crystal & symmetry & case & theory & volume [Å³ per atom] & experiment \\
\hline
CdAt$_2$ & P4$_2$/nmc & - & DFT (LDA) & 41.6 & - \\
Al$_3$BN$_4$ & P$\bar{4}$3m & under 6 GPa pressure & DFT (LDA) & 8.8 & - \\
anatase-type SnO$_2$ & I4$_1$/amd & - & rigid-ion Morse (force field) & 13.2 & SnO2 (P42/mnm): volume 11.97 Å³/atom (diffraction) \\
Al4S4TeSe & Imm2 & - & DFT (r2SCAN) & 25.2 & - \\
Au$_2$AgAl & P4/mmm & - & r2SCAN+D3(BJ) & 16.4 & - \\
Pb$_3$SnSe$_4$ & P4/mmm & - & r2SCAN-L & 29.2 & - \\
ScMnAsO & P4/nmm & biaxially strained by +1% in the (001) plane & hybrid DFT (HSE06) & 16.4 & - \\
Ti$_4$AuAg & P4/mmm & - & AM05 & 16.7 & - \\
V8Au & I4/mmm & - & HSE12 & 13.4 & - \\
Na3H2At & I4/mmm & - & DFT (r2SCAN) & 21.1 & - \\
Ga$_2$SiTe & I$\bar{4}$2d & - & PET-OMat-S (machine-learned potential) & 26.7 & - \\
TiAuIn & F$\bar{4}$3m & biaxially strained by +1% in the (001) plane & DFT (PBEsol) & 20.5 & - \\